First-principles data

TlSe-type InGaTe₂, at p = 4 GPa by LDA (remark: without LO-TO splitting) -> top optical phonon 224 cm⁻¹
GaBP2 (P-4m2) by PET-OMAD-S (machine-learned potential) (remark: without LO-TO splitting) -> top optical phonon 662 cm⁻¹
tetragonal cesium potassium sodium telluride CsKNa₂Te₂ (P4mm) by PBEsol (remark: without LO-TO splitting) -> top optical phonon 178 cm⁻¹
2H-NbS₂, uniaxial strain ∥ [112̄0]: +2% by HSE06+D3(BJ) (remark: without LO-TO splitting) -> top optical phonon 433 cm⁻¹ [observed: unstrained NbS2 (3-layer polytype, R3m): highest zone-centre phonon = 450 cm⁻¹ (Raman spectroscopy)]
tetragonal Rb₂HgSiSe₄ (I4̄2m), keeping the K₂HgSiSe₄ lattice by r2SCAN (remark: without LO-TO splitting) -> top optical phonon 402 cm⁻¹
tetragonal intermetallic Zr₂PdAl₂ (P4/mbm) by PBEsol (remark: without LO-TO splitting) -> top optical phonon 393 cm⁻¹
tetragonal AgCdAsS₄ (I4̄) by r2SCAN (remark: without LO-TO splitting) -> top optical phonon 387 cm⁻¹
Ag4LiI5 (R-3m) by PBEsol (remark: without LO-TO splitting) -> top optical phonon 257 cm⁻¹